Calculated properties

PBEsol gives Ag (Fm-3m) (at 2 GPa) a computed energy band gap of 0.0 eV. In the lab, Ag (Fm-3m) at ambient pressure shows a band gap of 0 eV (a metal, no gap).

GW (G0W0 from PBEsol) predicts that trigonal Mo$_{2}$S$_{3}$Se (P3m1) has a computed energy band gap of 1.0 eV. As measured, Mo2S3Se (alloy, P63/mmc) has an optical gap of 1.79 eV (1 layer, photoluminescence).